DFT results

Q: What does r²SCAN give for Ba2Pb(PO4)2 (space group R-3m)?
A: The cell volume per atom is 14.3 Å³ per atom.

Q: What does r²SCAN give for Sr3Ti3O6(BO3)2 (space group P-62m) (spin-paired calculation)?
A: The cell volume per atom is 12.1 Å³ per atom.

Q: What does r²SCAN give for niobium monophosphide (space group I41md)?
A: The cell volume per atom is 16.0 Å³ per atom.

Task: estimate the r²SCAN result for FeGaAs2 (space group I-42d).
Answer: cell volume per atom 22.1 Å³ per atom

Q: What does r²SCAN give for sodium lithium sulfate (space group I-4)?
A: The cell volume per atom is 13.4 Å³ per atom.
Experimentally, NaLiSO4 (P31c) has a volume of 11.83 Å³/atom (296 K, diffraction).

Task: estimate the r²SCAN result for sodium tetrahydridogallate (space group I41/a).
Answer: cell volume per atom 11.7 Å³ per atom
Experimentally, NaGaH4 (Cmcm) has a volume of 13.32 Å³/atom (diffraction).

Q: What does HSE06+D3 give for Hg3HfCl6 (space group P-1)?
A: The cell volume per atom is 26.2 Å³ per atom.

Q: What does HSE06+D3 give for ScAlSb2O6 (space group R3)?
A: The cell volume per atom is 14.3 Å³ per atom.